Q: What does PBEsol give for IrSbP (space group P2_1/c)?
A: The elastic Debye temperature θD is 395.9 K.

Task: estimate the PBEsol result for Ti substituting for Al in MgAl2O4 (space group Cmcm) (1 in 12).
Answer: net spin magnetization integrated over the cell 1 μB and maximum site-projected spin moment 0.662 μB

Task: estimate the PBEsol result for InAgAu2Co (space group P3m1).
Answer: cell volume per atom 17.9 Å3/atom

Q: What does TPSS give for a neutral magnesium monovacancy (4-fold site) in ordered Mg1.5Cd0.5SnO4 (space group C2/m) (28-site supercell, all Δμ = 0 relative to the elemental phases) (remark: doubtful: it includes the strain energy of another functional's geometry)?
A: The E_form is 8.22 eV.

Task: estimate the mBEEF result for the (001) surface of Pd8InGa2 (space group Immm) (18.2 Å film).
Answer: work function 4.88 eV

Q: What does LDA give for the (100) surface of V3Ti (space group P4/nmm) (4.5 Å thick)?
A: The work function is 3.81 eV.

Task: estimate the PBEsol result for Mo8Ta3 (space group C2/m).
Answer: electronic DOS in a window of about ±0.4 eV centered on the Fermi energy 0.496 states/eV per atom, isotropic shear modulus μ (Hill approximation) 116.2 GPa, Hill Young's modulus EH 303.9 GPa, Poisson's ratio (Voigt–Reuss–Hill average) 0.307, aggregate compressional wave velocity VP 5.790 km/s and shear sound speed (polycrystalline) 3.053 km/s

Task: estimate the r²SCAN result for Sr2AsI (space group R-3m).
Answer: cell volume per atom 36.2 Å3/atom

Task: estimate the HISS result for Ag2NaAsO4 (space group I-42m) (remark: doubtful).
Answer: mh* (harmonic average over directions) 2.946 mₑ

Q: What does SevenNet-0 (machine-learned potential) give for a manganese dopant on a ruthenium site (site 1 of 2) in Ru2TaTi (space group Cmmm) (1/12 substitution)?
A: The substitution energy is 0.53 eV.

Task: estimate the PET-OMat-S+D3(BJ) (machine-learned potential) result for a neutral chlorine monovacancy (2-fold site) in OsCl4 (space group Cmmm) (30-atom supercell, Os-rich conditions) (remark: doubtful).
Answer: E_form 2.09 eV

Q: What does MGGAC give for ScCaS2 (space group R-3m)?
A: The electronic DOS in a window of about ±0.4 eV centered on the Fermi energy is 0.408 states/eV per atom.

Q: What does HSE06 give for orthorhombic NiYO3 perovskite?
A: The electronic DOS in a window of about ±0.4 eV centered on the Fermi energy is 0.087 states/eV per atom, the spin polarization near EF is 100 % and the maximum site-projected spin moment is 1.163 μB.
Measurements on NiYO3 (monoclinic distorted perovskite, insulating state, P21/c) find an ordered moment of 0.7 μB (powder, for Ni).

Q: What does HSE03 give for Y2Co5Ni5 (space group Pmmm) (remark: doubtful: the cells may be in different spin or electronic states, so their differences needn't come from the stated change)?
A: The electronic DOS in a window of about ±0.4 eV centered on the Fermi energy is 0.358 states/eV per atom, the spin polarization near EF is -25.99 % and the maximum site-projected spin moment is 2.048 μB.

Q: What does HSE06 give for Pu2O2S (space group P-3m1)?
A: The computed largest eigenvalue gap in the neighborhood of the Fermi level is 0.253 eV, the computed energy separation between the highest filled and lowest empty states is 0.253 eV and the maximum site-projected spin moment is 4.302 μB.

Q: What does HSE06 give for SrPdF4 (space group I4/mcm)?
A: The computed energy separation between the highest filled and lowest empty states is 3.654 eV.

Task: estimate the PBEsol result for a chlorine dopant on a carbon site in AlTi3C2 (space group P6_3/mmc) (1/16 substitution).
Answer: electronic DOS in a window of about ±0.4 eV centered on the Fermi energy 0.367 states/eV per atom

Q: What does TASK give for a tungsten dopant on an iron site (8-fold site) in Al2Fe3Si3 (space group P-1) (1/12 substitution) (remark: doubtful)?
A: The computed energy separation between the highest filled and lowest empty states is 0.000 eV.

Q: What does r2SCAN+SOC give for the (010) surface of PdAg4Sn (space group C2/m) (4.3 Å film)?
A: The computed bandgap is 0.00 eV.

Q: What does HSE06 give for the (11-20) surface of Pb3Sn2S2Se3 (space group R3m) (8.4 Å film) (remark: doubtful: the cells may differ in a second way, such as a distortion that only some of them made, so their differences needn't come from the stated change)?
A: The VBM depth below vacuum is 4.77 eV.

Q: What does rVV10 give for an iron dopant on a ruthenium site in AlNiRuMn (space group F-43m) (1/8 substitution)?
A: The substitution energy is 0.24 eV.

Q: What does HLE17 give for P substituting for O in RuO2 (space group Pa-3) (1 in 32)?
A: The electronic DOS in a window of about ±0.4 eV centered on the Fermi energy is 0.608 states/eV per atom.

Q: What does r²SCAN give for the (001) surface of SrPO3F (space group P21/c) (3.4 Å film)?
A: The surface energy per unit area is 0.37 J/m^2.

Task: estimate the HSE06 result for the (110) surface of RhNiCuGa (space group F-43m) (8.2 Å film) (remark: doubtful).
Answer: electronic DOS in a window of about ±0.2 eV centered on the Fermi energy 0.367 states/eV per atom

Task: estimate the PET-OMAD-S+D3(BJ) (machine-learned potential) result for the (100) surface of PbLiCsSe2 (space group C2/m) (7.6 Å thick).
Answer: surface energy per unit area 0.24 J/m^2

Task: estimate the PBEsol result for a neutral Sc vacancy in ScTaAl4 (space group F-43m) (24-atom cell).
Answer: electronic DOS in a window of about ±0.4 eV centered on the Fermi energy 0.434 states/eV per atom

Task: estimate the PBEsol result for Sn2PbSSe2 (space group I4/mmm).
Answer: heat of formation -0.48 eV per atom

Q: What does r²SCAN give for a neutral aluminum monovacancy (site 1 of 2) in Al4Ga2P3Sb3 (space group P-4m2) (24-atom host supercell) (remark: doubtful: the moment doesn't fit the electron count, so bands are partly filled on this k-mesh)?
A: The net spin magnetization integrated over the cell is 0.704 μB and the maximum site-projected spin moment is 0.091 μB.

Task: estimate the MS-PBEl result for Sn3InAu4Cd4 (space group P-43m).
Answer: cell volume per atom 23.2 Å3/atom

Q: What does PBEsol give for a silver dopant on a platinum site in Al4Ni2PtRu (space group P4/mmm) (1/4 substitution)?
A: The electronic DOS in a window of about ±0.4 eV centered on the Fermi energy is 0.402 states/eV per atom.

Task: estimate the PET-OMAD-S (machine-learned potential) result for a neutral La vacancy (site 1 of 2) in La2PdSb2 (space group P63mc) (40-atom cell, from the pure elements).
Answer: E_form 3.24 eV

Q: What does HSE06 give for P substituting for Te (next to 1 Cu and 2 Pd) in PdCuTe4 (space group P2/m) (1 in 32)?
A: The substitution energy is 0.58 eV.